Computed values

## Cs6K6Ge8Ta6Si4O45 [C2]
HSE results
calculated energy gap: 5.34 eV

## BaYSnP3 [Cmcm]
r²SCAN results
calculated energy gap: 0.42 eV

## Lu6WO12 [R-3]
r²SCAN results
calculated energy gap: 3.06 eV

## Al5Si18C20PN4 [P1]
HSEsol results
calculated energy gap: 2.44 eV

## lead hexathiohypodiphosphate [P2_1/c]
HSE06 with spin-orbit coupling results
calculated energy gap: 2.66 eV
measured: band gap 2.46 eV (monoclinic)

## Na2GeSe3 [Cmc2_1]
r2SCAN+rVV10 results
calculated energy gap: 2.06 eV
measured: Na2GeSe3 (P21/c): band gap 2.6 eV (absorption edge in optical transmission)

## KAlTaO3F3 [Ima2]
HSE results
calculated energy gap: 6.54 eV

## Mg2Sn2AsP3 [C2]
HSE results
calculated energy gap: 1.92 eV

## LaPtN [I4/mmm]
HSE results
calculated energy gap: 0.00 eV

## SnGe6Si [I-42m]
evGW0 results
calculated energy gap: 0.61 eV

## CuInHfS3 [Cmcm]
HSE results
calculated energy gap: 1.31 eV

## Sr7Ta2O12 [P2/c]
r2SCANh results
calculated energy gap: 5.24 eV

## Ba3Ag(PF6)8 [Amm2]
HSE06+D3 results
calculated energy gap: 2.74 eV

## Cs2MnAl(CN)6 [Fm-3m]
an optimally tuned hybrid with spin-orbit coupling results
calculated energy gap: 4.70 eV

## Tb7MnBr12 [R-3]
HSE results
remark: 4f levels left out
calculated energy gap: 0.79 eV

## MgCd2ZnTe4 [I-4]
r²SCAN results
calculated energy gap: 1.73 eV

## AgAu2Sc2InO6 [C2/m]
HSE results
calculated energy gap: 2.72 eV

## MgIn4SnTe4I3Br [P3m1]
r²SCAN results
calculated energy gap: 1.40 eV

## Ni2ZrSi [P6_3/mmc]
r²SCAN results
calculated energy gap: 0.00 eV

## NaLiBi2O6 [R3]
HSE results
calculated energy gap: 2.91 eV

## Ti8Ga4Ge12H [Cm], no spin
r²SCAN results
calculated energy gap: 0.00 eV

## NaCrGe2O6 [C2/c]
r2SCAN+U results
calculated energy gap: 2.96 eV

## tricalcium silicate [I4/m]
r²SCAN results
calculated energy gap: 4.81 eV

## BeP2 [C2/c]
HSE results
calculated energy gap: 1.54 eV